Within DFT-PBEsol, CaGeTe2 in P4/mmm is found to have a heat of formation of -0.81 eV per atom. Within PBEsol+DMFT, PdNi6 in R-3m is found to have a largest long-lived d-shell local moment in the paramagnetic state of 0.437 μ_B, a largest instantaneous d-shell moment m_inst of 1.048 μ_B and a quasiparticle mass enhancement of 2.499. Within PET-OMat-S (machine-learned potential), Ba3SrGe2O6 in P-3m1, trigonal (+2% biaxial strain in the (10-10) plane, other dimensions held) is found to have an E_strain of 5.737 meV per atom and an average of the two in-plane principal stresses (tension taken as positive) of 2.363 GPa. CsIrS2 in P63/mmc was studied in SCAN, where its hole eff. mass (directional harmonic avg.) equals 0.805 m_e. Hf2Zr4FeSn2 in Amm2, orthorhombic was studied in WC, where its computed electronic band gap equals 0.00 eV. Within DFT-PBEsol, HfCo2Sn in P4/mmm, tetragonal is found to have a volume per atom of 14.9 Å3/atom. When HfCo2Sn (Fm-3m) is measured, the volume is 15.03 Å³/atom (diffraction). Within DFT-r2SCAN, Ti3PbO in Pm-3m, cubic is found to have a compression modulus of 118 GPa. delta′-niobium nitride in P63/mmc, hexagonal (-1.5% uniaxial strain along [11-20]) was studied in optPBE-vdW, where its D(E) averaged from about 0.2 eV below to about 0.2 eV above EF equals 0.201 states/eV per atom, its avg. Fermi velocity vF equals 4.285 10⁵ m/s, its E_strain equals 3.735 meV per atom and its uniaxial stress σ (positive in tension) equals -7.416 GPa. Within rev-vdW-DF2, W5Se2 in I4/mmm, tetragonal is found to have a heat of formation of 0.04 eV per atom. Within DFT-r2SCAN, FeSi-type PtAl (-2.4% uniaxial strain along [001], other dimensions held) is found to have a D(E) averaged from about 0.2 eV below to about 0.2 eV above EF of 0.179 states/eV per atom, an E_strain of 9.000 meV per atom and a uniaxial stress σ (positive in tension) of -8.570 GPa. Pb3SnSe4 in I4/mmm, tetragonal was studied in vdW-DF-cx (remark: doubtful: it includes the strain energy of another functional's geometry), where its heat of formation equals -0.59 eV per atom. SrAg4 in I4/mmm (+1.6% biaxial strain in the (100) plane) was studied in DFT-HSE06, where its computed electronic band gap equals 0.00 eV. Y3Ge7 in Cmmm, orthorhombic was studied in TM, where its D(E) averaged from about 0.2 eV below to about 0.2 eV above EF equals 0.383 states/eV per atom. Within DFT-r2SCAN, MgInSnSb in P4mm (-1.5% uniaxial strain along [001]) is found to have a uniaxial stress σ (positive in tension) of -0.474 GPa. Within DFT-r2SCAN, In4Pd6SnPb in C2/m is found to have a minimum first-shell coordination distance d_min of Pd of 2.738 Å and a maximum distance from Pd to its first-shell neighbors of 3.579 Å. Within PET-MAD-S 1.6 (machine-learned potential), Ca4CdSn2 in R-3m (at 2 GPa) is found to have a volume per atom of 29.7 Å3/atom.